DFT results

Within DFT-PBEsol, SnAuCu$_2$ [F$\bar{4}$3m] is found to have an average volume per atom of 15.7 Å3/atom.

Within GFN1-xTB (tight binding), GeSi5 [P3m1] (+0.75% biaxial strain in the (0001) plane) is found to have an average volume per atom of 22.6 Å3/atom.

CaTiSiO5 [C2/c] was studied in rigid-ion Morse (force field), where its average volume per atom equals 11.7 Å3/atom. When it is measured, the volume is 11.43 Å³/atom (diffraction).

Nb6BiSb [Pm-3] (-0.5% biaxial strain in the (001) plane) was studied in PET-OMAD-S (machine-learned potential), where its average volume per atom equals 18.2 Å3/atom.

Within PET-OMAD-S (machine-learned potential), Ga$_4$InSb$_3$As$_2$ [R3m] is found to have an average volume per atom of 27.3 Å3/atom.

CuAu-ordered InAlAs$_2$ [P$\bar{4}$m2] (ε_[110] = -0.8%, uniaxial) was studied in PBEsol+D3, where its average volume per atom equals 24.8 Å3/atom.

CoPt2Ni9 [Cmmm] was studied in DFT-PBE, where its average volume per atom equals 11.8 Å3/atom.

Within vdW-DF-cx, ZnMgTe$_2$ [R3m] (ε_[11$\bar{2}$0] = -1%, uniaxial) is found to have an average volume per atom of 31.8 Å3/atom.

Within DFT-PBEsol, TiHfN$_2$ [R3m] is found to have an average volume per atom of 13.1 Å3/atom.

Sb2Te3 [C2/m] was studied in DFT (LDA), where its average volume per atom equals 31.1 Å3/atom. In experiments on Sb2Te3 (R-3m), the volume is 31.97 Å³/atom (302 K, diffraction).

GeSi$_2$O$_6$ [C2] was studied in PET-OMat-S (machine-learned potential), where its average volume per atom equals 13.6 Å3/atom.

SnHfPb$_2$O$_6$ [R3m] was studied in DFT-PBE, where its average volume per atom equals 14.5 Å3/atom.

Fe$_2$LaGe$_2$ [I4/mmm] was studied in DFT-PBE, where its average volume per atom equals 17.5 Å3/atom.

Within DFT-PBEsol, SiAl6 [C2/m] is found to have an average volume per atom of 15.8 Å3/atom.

Within MACE-MPA-0 (machine-learned potential), CuLiCl$_2$ [R$\bar{3}$m] is found to have an average volume per atom of 17.3 Å3/atom.

Within MACE-MPA-0+D3(BJ) (machine-learned potential), HfSn$_2$SiO$_8$ [C2] is found to have an average volume per atom of 19.3 Å3/atom.